compound, symmetry, system, functional, remark, result, expt.
Cu3Ag5, "I4mm, tetragonal", -, EAM (force field), -, elastic constant C44 53.91 GPa; Poisson's ratio (Hill average) 0.369; longitudinal speed of sound in a polycrystal 4.037 km/s; transverse speed of sound in a polycrystal 1.841 km/s; elastic Debye temperature 248.0 K, -
OsCsF6, "R-3m, rhombohedral", -, SevenNet-0 (machine-learned potential), without LO-TO splitting, highest zone-center phonon frequency 617 cm-1, -
Fe6GaCd, P4/mmm, -, LDA (VWN), -, net magnetic moment 1.80 μB/atom, -
orthorhombic TaLaO4, -, -, optPBE-vdW, doubtful: it includes the strain energy of another functional's geometry, formation energy -3.49 eV/atom, -
CuMgP, "P4/nmm, tetragonal", -, HSE12, -, volume 15.1 Å³/atom, -
Al2CuS3I, "Cm, monoclinic", +3% uniaxial strain along [100], vdW-DF-C09, -, theoretical smallest direct gap 1.770 eV, -
Pb4SSe2Te, Cccm, -, PET-MAD-S 1.6 (machine-learned potential), -, formation energy -0.62 eV/atom, -
C2Cl4N3P, "Cmcm, orthorhombic", at 1.5 GPa, LC-ωPBE, -, theoretical band gap 10.83 eV, -
Co2RuMgC, "P4/mmm, tetragonal", -, GGA-PBEsol, -, orbital moment of the most magnetic element 0.020 μB; Poisson's ratio (Hill average) 0.243; longitudinal speed of sound in a polycrystal 6.687 km/s; transverse speed of sound in a polycrystal 3.895 km/s; elastic Debye temperature 572.8 K, -
Be4CsAs3, "P4/mmm, tetragonal", -, GGA-PBEsol, -, mean electron effective mass 0.35 m_e, -
PbAg2SiO4, "I-4, tetragonal", at 12 GPa, GGA-PBEsol, -, theoretical smallest direct gap 1.392 eV, -
NiK2H4, "I4/mmm, tetragonal", on the lattice of Rb2NiH4, r²SCAN, -, theoretical smallest direct gap 1.516 eV, -
UAsTe, "I4/mmm, tetragonal", -, GGA-PBEsol, -, density of states within about 0.2 eV of the Fermi level 2.397 states/eV per atom; spin polarisation near the Fermi level 82.48 %; largest spin moment on one atom 1.791 μB, "ordered moment = 1.59 μB (for U, 4.2 K, neutron powder diffraction)"
Au2Cu2AgPd3, "R3m, rhombohedral", on the lattice of Ni3AgCu2Au2, GGA-PBEsol, -, mean distance to the nearest neighbour 2.515 Å; mean distance from the Pd site to its first shell of neighbours 2.713 Å, -
BiPb2LaO6, "R-3, rhombohedral", -, PET-OMat-S (machine-learned potential), -, bulk modulus 71 GPa, -
Sn3Pb3C4Ge2, Pmm2, -1% uniaxial strain along [100], PET-MAD-S 1.6 (machine-learned potential), -, volume 21.2 Å³/atom, -